Simulation summary

## cubic ZnTe
PBEsol on HSE06 bands+SOC results
electron mobility averaged over all directions at room temperature: 1230 cm2/V·s
electron mobility along the stress direction at room temperature: 1230 cm2/V·s
average μe perpendicular to the stress direction at room temperature: 1230 cm2/V·s
directionally averaged hole mobility at room temperature: 143.8 cm2/V·s
hole mobility along the stress direction at room temperature: 143.8 cm2/V·s
300 K mobility of holes averaged over directions perpendicular to the stress: 143.8 cm2/V·s
expt.: electron mobility = 330 cm²/(V s) (300 K, highest reported), hole mobility = 100 cm²/(V s) (298 K)

## AlBNP in P3m1, (0001) biaxial strain, ε = +0.75%
PBEsol on HSE06 bands+SOC results
electron mobility averaged over all directions at room temperature: 524.6 cm2/V·s
mean electron mobility in the plane of strain at room temperature: 459.4 cm2/V·s
electron mobility μ⊥ (perpendicular to the strained plane, T = 300 K): 654.9 cm2/V·s
directionally averaged hole mobility at room temperature: 183.3 cm2/V·s
average μh in the strain plane at room temperature: 250.9 cm2/V·s
hole mobility μ⊥ at room temperature (perpendicular to the strain plane): 48.05 cm2/V·s

## bct Si in I4/mmm, [001] axis strained uniaxially by +0.75%
PBEsol on HSE06 bands+SOC results
remark: doubtful
electron mobility averaged over all directions at room temperature: 1198 cm2/V·s
electron mobility along the stress direction at room temperature: 890.2 cm2/V·s
average μe perpendicular to the stress direction at room temperature: 1352 cm2/V·s
directionally averaged hole mobility at room temperature: 833.4 cm2/V·s
hole mobility along the stress direction at room temperature: 553.6 cm2/V·s
300 K mobility of holes averaged over directions perpendicular to the stress: 973.2 cm2/V·s
expt.: Si (phase not stated): hole mobility = 500 cm²/(V s) (300 K, doping 1e15 cm-3); unstrained Si (cubic, Fd-3m): electron mobility = 1500 cm²/(V s) (298 K)

## GaAl2Sb3 in I-4m2
PBEsol on HSE06 bands+SOC results
electron mobility averaged over all directions at room temperature: 3832 cm2/V·s
electron mobility perpendicular to the c axis at room temperature: 4160 cm2/V·s
μn (∥ c, T = 300 K): 3177 cm2/V·s
directionally averaged hole mobility at room temperature: 596.5 cm2/V·s
μh (⊥ c, 300 K): 596.7 cm2/V·s
out-of-plane (c-axis) hole mobility at room temperature: 596.0 cm2/V·s

## LiZnP in F-43m, at p = 12 GPa
PBEsol on HSE06 bands+SOC results
electron mobility averaged over all directions at room temperature: 433.2 cm2/V·s
directionally averaged hole mobility at room temperature: 304.8 cm2/V·s
expt.: LiZnP (F-43m) at ambient pressure: electron mobility = 5.7 cm²/(V s), hole mobility = 25 cm²/(V s) (295 K, Hall mobility, van der Pauw Hall effect)

## ScAlN2 in R-3m, at 4 GPa
PBEsol on HSE06 bands+SOC results
electron mobility averaged over all directions at room temperature: 572.9 cm2/V·s
electron mobility perpendicular to the c axis at room temperature: 556.4 cm2/V·s
μn (∥ c, T = 300 K): 606.1 cm2/V·s
directionally averaged hole mobility at room temperature: 380.9 cm2/V·s
μh (⊥ c, 300 K): 216.9 cm2/V·s
out-of-plane (c-axis) hole mobility at room temperature: 709.0 cm2/V·s

## cubic ZnS, (110) biaxial strain, ε = -1%
PBEsol on HSE06 bands+SOC results
electron mobility averaged over all directions at room temperature: 459.4 cm2/V·s
mean electron mobility in the plane of strain at room temperature: 452.3 cm2/V·s
electron mobility μ⊥ (perpendicular to the strained plane, T = 300 K): 473.6 cm2/V·s
directionally averaged hole mobility at room temperature: 54.22 cm2/V·s
average μh in the strain plane at room temperature: 67.08 cm2/V·s
hole mobility μ⊥ at room temperature (perpendicular to the strain plane): 28.50 cm2/V·s
expt.: unstrained ZnS (zincblende, F-43m): electron mobility = 0.014 m²/(V s) (293 K); unstrained ZnS (β, zincblende, F-43m): hole mobility = 10 cm²/(V s)

## KTlO2 in P-3m1
PBEsol on HSE06 bands+SOC results
electron mobility averaged over all directions at room temperature: 137.4 cm2/V·s
electron mobility perpendicular to the c axis at room temperature: 151.3 cm2/V·s
μn (∥ c, T = 300 K): 109.6 cm2/V·s

## wurtzite BeO in P63mc
PBEsol on HSE06 bands+SOC results
electron mobility averaged over all directions at room temperature: 455.9 cm2/V·s
electron mobility perpendicular to the c axis at room temperature: 448.1 cm2/V·s
μn (∥ c, T = 300 K): 471.6 cm2/V·s
electron mobility along the stress direction at room temperature: 448.1 cm2/V·s
average μe perpendicular to the stress direction at room temperature: 459.9 cm2/V·s

## sphalerite ZnSe, under +5.4% shear between [110] and [001]
PBEsol on HSE06 bands+SOC results
electron mobility averaged over all directions at room temperature: 735.8 cm2/V·s
directionally averaged hole mobility at room temperature: 105.2 cm2/V·s
expt.: ZnSe (F-43m): hole mobility = 28 cm²/(V s) (300 K, undoped); unstrained ZnSe (F-43m): electron mobility = 0.053 m²/(V s) (300 K)

## Ca2SeTe in P4/mmm
PBEsol on HSE06 bands+SOC results
electron mobility averaged over all directions at room temperature: 62.89 cm2/V·s
electron mobility perpendicular to the c axis at room temperature: 73.86 cm2/V·s
μn (∥ c, T = 300 K): 40.96 cm2/V·s
directionally averaged hole mobility at room temperature: 50.30 cm2/V·s
μh (⊥ c, 300 K): 57.17 cm2/V·s
out-of-plane (c-axis) hole mobility at room temperature: 36.56 cm2/V·s

## MgZnTe2 in P-4m2, (100) biaxial strain, ε = +1%
PBEsol on HSE06 bands+SOC results
electron mobility averaged over all directions at room temperature: 586.0 cm2/V·s
mean electron mobility in the plane of strain at room temperature: 590.7 cm2/V·s
electron mobility μ⊥ (perpendicular to the strained plane, T = 300 K): 576.7 cm2/V·s
directionally averaged hole mobility at room temperature: 75.20 cm2/V·s
average μh in the strain plane at room temperature: 50.50 cm2/V·s
hole mobility μ⊥ at room temperature (perpendicular to the strain plane): 124.6 cm2/V·s